Benchmark for scheelite-type AgReO4

Density: calculated: DFT (r2SCAN) 7.13 g/cm³; r²SCAN+rVV10 7.36 g/cm³; r²SCANh 7.11 g/cm³; DFT-PBE 6.58 g/cm³; DFT-PBEsol 7.366 g/cm³; hybrid DFT (HSE06) 6.64 g/cm³ | measured: 6.933 g/cm³; 7.05 g/cm³ (298 K); 6.96 g/cm³
Lattice constant c: calculated: DFT-PBEsol 11.32 Å; DFT (r2SCAN) 11.57 Å; DFT-PBE 11.59 Å | measured: 11.801 Å (295 K, neutron powder diffraction); 11.81 Å (scheelite type); 11.845 Å (powder XRD)
Volume: calculated: SevenNet-0 (machine-learned potential) 15.03 Å³/atom; hybrid DFT (HSE06) 14.89 Å³/atom; MACE-MPA-0 (machine-learned potential) 15.85 Å³/atom; r²SCAN+rVV10 13.46 Å³/atom; DFT-PBEsol 13.45 Å³/atom; DFT (r2SCAN) 13.89 Å³/atom; LAK 14.4 Å³/atom; SevenNet-0+D3(BJ) (machine-learned potential) 14.4 Å³/atom; PBEsol+U 13.23 Å³/atom; SevenNet-l3i5 (machine-learned potential) 15.15 Å³/atom; WC 13.54 Å³/atom; PET-MAD-S 1.6 (machine-learned potential) 13.97 Å³/atom; PET-OMAD-S (machine-learned potential) 13.52 Å³/atom; DFT-PBE 15.06 Å³/atom | measured: 14.18 Å³/atom (297 K, diffraction)
Bulk modulus: calculated: DFT (r2SCAN) 48 GPa; DFT-PBEsol 48.65 GPa; r²SCAN+rVV10 56 GPa; SevenNet-l3i5 (machine-learned potential) 25.31 GPa; DFT-PBE 29.03 GPa | measured: 31 GPa
Lattice constant a: calculated: DFT (r2SCAN) 5.36 Å; DFT-PBE 5.585 Å; DFT-PBEsol 5.341 Å | measured: 5.378 Å (scheelite); 5.35 Å (scheelite type)
Formation energy: calculated: hybrid DFT (HSE06) -1.246 eV/atom; DFT-PBE -1.293 eV/atom; DFT (r2SCAN) -1.414 eV/atom; MACE-MPA-0 (machine-learned potential) -1.428 eV/atom; SevenNet-l3i5 (machine-learned potential) -1.246 eV/atom; DFT-PBEsol -1.269 eV/atom; r²SCAN+rVV10 -1.426 eV/atom; r²SCANh -1.383 eV/atom; SevenNet-0 (machine-learned potential) -1.282 eV/atom; SevenNet-0+D3(BJ) (machine-learned potential) -1.291 eV/atom | measured: -736.38 kJ/mol, or -1.272 eV/atom (formation enthalpy)